Q: What does GFN1-xTB (tight binding) give for tetragonal Ga2AlPAs2 [I-4m2, #119]?
A: The volume is 23 Å3/atom.

Task: estimate the PBE result for trigonal V3Ti3Al2C4 [P3m1, #156].
Answer: a 3.008 angstrom, c-axis length 18.15 angstrom, density 4.650 g/cc, average nearest-neighbour interatomic distance 2.184 angstrom, minimum first-shell distance around Al 2.758 angstrom and maximum first-shell bond length around aluminum 3.008 angstrom

Measurements on BaZrO3 (Pm-3m) find a volume of 14.73 Å³/atom (diffraction).
Task: estimate the PBE result for cubic BaZrO3 [Pm-3m].
Answer: volume 15 Å3/atom

Q: What does GW (G0W0 from PBE) give for tetragonal Rb2ClBr [P4/mmm, #123] (+1.5% biaxial strain parallel to (001))?
A: The calculated minimum direct band gap is 6.514 eV.

Q: What does PBEsol give for cubic TaNb3C4 [Pm-3m, #221]?
A: The bulk modulus K is 329 GPa.

Q: What does PBE+SOC give for L12 AgAu3 (+1% biaxial strain parallel to (001))?
A: The volume is 18 Å3/atom.

Q: What does SCAN give for tetragonal Fe4S3Te [P4mm, #99] (+3% biaxial strain parallel to (001)) (remark: doubtful)?
A: The calculated band gap is 0.0 eV.

Task: estimate the PBE result for cubic Gd3AlC [Pm-3m, #221] (+0.5% biaxial strain parallel to (001)).
Answer: density of states within about 0.2 eV of the Fermi energy 0.473 states/eV per atom, spin polarisation near the Fermi level -15.26 %, maximum site-projected spin moment 6.821 μB, energy relative to the unstrained structure 0.505 meV atom⁻¹ and mean biaxial stress (tension positive) 0.792 GPa

Task: estimate the non-SCC DFTB (tight binding) result for stishovite (SiO2) [P42/mnm, #136] (-3.6% uniaxial deformation along [110]).
Answer: energy relative to the unstrained structure 21.65 meV atom⁻¹ and longitudinal stress in uniaxial tension (+) or compression (−) -26.94 GPa

Q: What does PBE give for trigonal Cu2InAlO4 [P-3m1, #164]?
A: The volume is 12 Å3/atom.

Q: What does WC give for rock-salt MgS [Fm-3m, #225] (+1% biaxial strain parallel to (001))?
A: The CBM effective mass is 0.35 m0.

Task: estimate the PBE result for rhombohedral Ge2BiSb3Te8 [R3m, #160] (-1% biaxial strain parallel to (0001)).
Answer: a 4.288 angstrom, c-axis length 81.26 angstrom, density 6.700 g/cc, average nearest-neighbour interatomic distance 3.014 angstrom, minimum first-shell distance around Bi 3.074 angstrom and maximum first-shell bond length around bismuth 3.351 angstrom

Q: What does PBEsol give for monoclinic GaAl5P6 [Pm, #6]?
A: The mean distance d_avg of the 4 nearest atoms from the P site is 2.367 angstrom.

Q: What does PBEsol give for tetragonal ZrPb4Ge5 [I-4, #82] (remark: doubtful: the gap is so narrow that the bands may be inverted)?
A: The CBM effective mass is 0.61 m0.

Q: What does SCAN give for AuInAl [F-43m]?
A: The density of states within about 0.2 eV of the Fermi energy is 0.276 states/eV per atom and the avg. Fermi velocity vF is 12.72 10⁵ m/s.

Q: What does r2SCAN+D3(BJ)-ATM give for monoclinic GaIn3PSb2As [Pm, #6]?
A: The E_f is -0.3 eV per atom.

Task: estimate the rev-vdW-DF2 result for WMoS2Se2 [Pm] (-3% biaxial strain in the (001) plane).
Answer: volume 18 Å3/atom

Task: estimate the r2SCAN result for cubic RbPbBr3 [Pm-3m, #221] (under an applied pressure of 2 GPa).
Answer: calculated minimum direct band gap 1.637 eV

Q: What does r2SCAN+D3(BJ) give for monoclinic Ti2SeTe3 [P21/m, #11] (in the Mo2SeTe3 lattice)?
A: The density of states within about 0.4 eV of the Fermi energy is 0.463 states/eV per atom.

Experiment gives MnZn13 (C2/m) a = 13.483, b = 7.663, c = 5.134 Å (on the paper's own axes).
Task: estimate the PBEsol result for MnZn13 [C2/m].
Answer: density 7.656 g/cc, average nearest-neighbour interatomic distance 2.535 angstrom, a 10.51 angstrom, b lattice parameter 7.519 angstrom, c-axis length 5.063 angstrom and lattice angle β of the conventional cell 101.0 °

Task: estimate the PBE result for triclinic SnSiGe2O8 [P-1, #2] (-0.5% biaxial strain parallel to (001)).
Answer: calculated band gap 1.5 eV

Task: estimate the PBEsol result for trigonal InGa2Sb2As [P3m1, #156] (+0.5% biaxial strain parallel to (11-20)).
Answer: εzz (z normal to the (11-20) plane) -0.376 %

Q: What does PBEsol give for CoRhNiAl3 [P4mm] (on the lattice of IrRhNiAl3)?
A: The in-plane ρλ product is 12.21 10⁻¹⁶ Ω m² and the ρλ along the c-axis is 14.34 10⁻¹⁶ Ω m².

Task: estimate the PBE result for monoclinic V7Cr2Ni6 [P2/m, #10].
Answer: E_f -0.1 eV per atom